DFT results

PBE run on Pb2ZrRuO6 (I4mm) finished: net magnetic moment = 0.20 μB per atom
r²SCAN run on CrTeO3F (P21/c) finished: net magnetic moment = 0.50 μB per atom
HSE06 run on K2CuCl4 (P4/mmm), on the lattice of K2PdCl4 finished: net magnetic moment = 0.14 μB per atom
PBE run on HgMnTe2 (Cm), on the lattice of CdMnTe2 finished: net magnetic moment = 0.00 μB per atom
PBE run on G-phase Zr6Co16Ge7 finished: net magnetic moment = 0.00 μB per atom
r²SCAN run on Na3Cr2Co2O8 (Pmmn) finished: net magnetic moment = 0.00 μB per atom
r²SCAN run on CsFeS2 (Immm), +0.5% uniaxial strain along [010] finished: net magnetic moment = 0.00 μB per atom
PBE run on RuCoNi2 (Cc), -1.2% uniaxial strain along [100] finished: net magnetic moment = 0.74 μB per atom
PBEsol run on Fe5Rh4Co (P4/m) finished: net magnetic moment = 2.13 μB per atom
PBE+U run on BaMnAsBi (I-4m2), on the lattice of BaMnSbBi finished: net magnetic moment = 0.00 μB per atom
PBEsol run on Fe3CoNi (Fmm2), -1.2% biaxial strain in the (100) plane finished: net magnetic moment = 1.96 μB per atom
PBEsol run on Mn2AsCl (Cm), on the lattice of Mn2PCl finished: net magnetic moment = 0.00 μB per atom
LAK run on VWN2 (R-3m), on the lattice of TiWN2 finished: net magnetic moment = 0.41 μB per atom
PBEsol run on RhCo (R-3m) finished: net magnetic moment = 1.12 μB per atom
PBE run on WV2S6, ultrathin sheet finished: net magnetic moment = 0.03 μB per atom
WC run on MnFeCoNi5 (Pmm2), +3.6% biaxial strain in the (001) plane finished: net magnetic moment = 1.33 μB per atom
PBEsol run on VO2 (I41/a), on the lattice of NbO2 finished: net magnetic moment = 0.33 μB per atom
r²SCAN+rVV10 run on cubic perovskite LaFeO3 finished: net magnetic moment = 0.81 μB per atom [lab value: LaFeO3 (orthorhombic perovskite, Pnma): saturation moment per atom = 0.0088 μB (single crystal, in a saturating field, weak ferromagnetic moment of canted antiferromagnet)]
LDA run on SrCaRuO4 (I4mm) finished: net magnetic moment = 0.00 μB per atom
LDA run on FeCoB2 (I-4m2), -2.25% biaxial strain in the (001) plane finished: net magnetic moment = 0.35 μB per atom
PBE run on TaVO4 (Cmmm), +1.6% biaxial strain in the (001) plane, other dimensions held finished: net magnetic moment = 0.33 μB per atom
PBE+U run on Ba2MnCu2O5 (Cmmm) finished: net magnetic moment = 0.50 μB per atom
PBE+U run on Sr2VAl3O8 (P21) finished: net magnetic moment = 0.14 μB per atom
PBE run on MgMnPCl (R3m) (remark: not the ground state) finished: net magnetic moment = 1.08 μB per atom
r²SCAN run on Ba3RuNiO7 (I4mm) finished: net magnetic moment = 0.29 μB per atom
r²SCAN run on FeCoNi (P3m1), +3% uniaxial strain along [0001] finished: net magnetic moment = 1.75 μB per atom [lab value: unstrained Fe0.333Co0.333Ni0.333 (alloy, Fm-3m): saturation moment per atom = 1.702 μB (5 K, SQUID magnetometry)]
PBEsol run on TiBr3, ultrathin sheet finished: net magnetic moment = 0.25 μB per atom
HSE03 run on Ba2FeNbO6 (P4/mmm), spins ferromagnetic finished: net magnetic moment = 0.50 μB per atom
AM05 run on Bi2FeAlO6 (R3) finished: net magnetic moment = 0.50 μB per atom
PBE run on RuFe (Cmmm) finished: net magnetic moment = 1.46 μB per atom
PBE run on ordered Ba0.5Sr0.5RuO3 (Imm2), +1.6% biaxial strain in the (001) plane finished: net magnetic moment = 0.39 μB per atom
r²SCAN+rVV10 run on CoF2 (P42/mnm) finished: net magnetic moment = 0.00 μB per atom